First-principles data

monoclinic NaOH (P2₁/m, no. 11), (010) surface, 5.1 Å thin film
functional: HSE06@PBE
electron affinity (EA): 1.55 eV

Ge₂N₂O (Cmc2₁, no. 36), (010) surface, 11.6 Å thin film
functional: GGA-PBEsol
calculated electronic band gap: 1.88 eV

GeBi₂Te₄ (R3̄m, no. 166), neutral vacant tellurium site (3-fold site), periodic cell with 28 atoms
functional: HSE06@PBE
calculated max. energy gap near E_F: 0.648 eV
calculated ε(lowest unoccupied) − ε(highest occupied): 0.648 eV
experiment: undoped GeBi2Te4 (R-3m): band gap 0.2 eV

ZnCdSSe (P3m1, no. 156)
functional: GGA-PBE
a-axis length: 4.108 Å
unit-cell parameter c: 13.60 Å

cubic ZnLiSb
functional: r²SCAN
V/N: 21.2 Å³/atom

LiF (Fm-3m), (001) surface, 16.0 Å film
functional: PBE+D3(BJ)
remark: doubtful: it includes the strain energy of another functional's geometry
surface energy: 0.60 J/m2
experiment: LiF (Fm-3m): surface energy 0.34 J/m² (experimental)

Cd₆S₃TeSe₂ (P31m, no. 157)
functional: PET-OMat-S+D3(BJ) (machine-learned potential)
modulus of rigidity (Hill average): 13.67 GPa
VRH Young's modulus: 37.68 GPa
maximum zone-centre vibrational frequency of the computational cell: 264.7 cm^-1
Cd₂SSe–Cd₂STe mixing energy (P3m1 endmembers as reference): -1.050 meV per atom
Poisson's ratio (Voigt–Reuss–Hill average): 0.379
v_L (polycrystal): 3.648 km/s

GaB₂Al₃N₆ (P31m, no. 157)
functional: GGA-PBE
heat of formation: -0.98 eV/atom

NbTaLu₂O₈ (P2, no. 3)
functional: GGA-PBE
m_e*: 4.16 m₀

rock-salt TiN, chlorine-for-nitrogen substitution, 1 in every 16 substituted
functional: revTPSS
remark: doubtful: it includes the strain energy of another functional's geometry
energy of substitution: 3.97 eV

Pt₂Ti₂GeSi (R3m, no. 160), boron-for-silicon substitution, 1 in every 4 substituted
functional: GGA-PBEsol
a-axis length: 4.132 Å
unit-cell parameter c: 20.34 Å
average bond length at the dopant site (4 nearest neighbors): 2.487 Å
relative change in volume per atom: -1.294 %

cubic perovskite ZnRbF₃ (Pm3̄m, no. 221)
functional: HSE
calculated electronic band gap: 6.04 eV

AgHF₂ (R3̄m, no. 166), (101̄0) surface, 5.6 Å thin film
functional: GGA-PBE
surface energy: 0.22 J/m2

paraguanajuatite (Bi₂Se₃), 2D sheet, number of layers: 3
functional: PBE+D4
ionization potential (IP): 5.50 eV

cubic La2O3 (Ia-3), neutral La vacancy (site 2 of 2), 40-atom cell, La-rich
functional: PET-OMat-S (machine-learned potential)
ΔE_f: 12.49 eV

ZrSSe (C2/m, no. 12), 2D sheet, number of layers: 2
functional: DFT-LDA
electron affinity (EA): 5.58 eV

MnCoPtNi (Pmm2), (110) surface, 4.3 Å film
functional: GGA-PBEsol
magnetic moment per atom: 1.66 μB/atom

Zn₃SnMg₂S₃Se₃ (P31m, no. 157)
functional: GGA-PBE
calculated electronic band gap: 0.85 eV

Sn₅S₇Se₃ (P3m1, no. 156), arsenic-for-sulfur substitution (site 6 of 7), with 4.76% arsenic
functional: PBE+D3(BJ)
remark: doubtful
net magnetic moment of the simulation cell (spin only): 0.215 μB
maximum spin magnetic moment on a single atom: 0.042 μB

CsCNO (Pnma, no. 62), (100) surface, 11.7 Å thin film
functional: HSE06@PBE
calculated minimum direct band gap: 5.665 eV

tetragonal ZrO₂, (100) surface, 7.2 Å thin film
functional: optB88-vdW
surface energy: 1.39 J/m2
experiment: ZrO2 (tetragonal, P42/nmc): mean surface energy 0.9 J/m² (powder, nanostructure, surface enthalpy, nanocrystalline, area from XRD crystallite size, oxide melt solution calorimetry)

α-cristobalite SiO2 (P41212), (100) surface, 7.6 Å film
functional: GGA-PBEsol
electron affinity (EA): 2.42 eV
experiment: SiO2 (amorphous): electron affinity 0.9 eV (298 K)

Mo₃VTe₈ (Pm, no. 6)
functional: vdW-DF-cx
electronic density of states near the Fermi level (within about 0.4 eV): 0.411 states/eV per atom

SnCs₂I₄Cl₂ (I4/mmm, no. 139)
functional: PET-OMat-S (machine-learned potential)
heat of formation: -1.26 eV/atom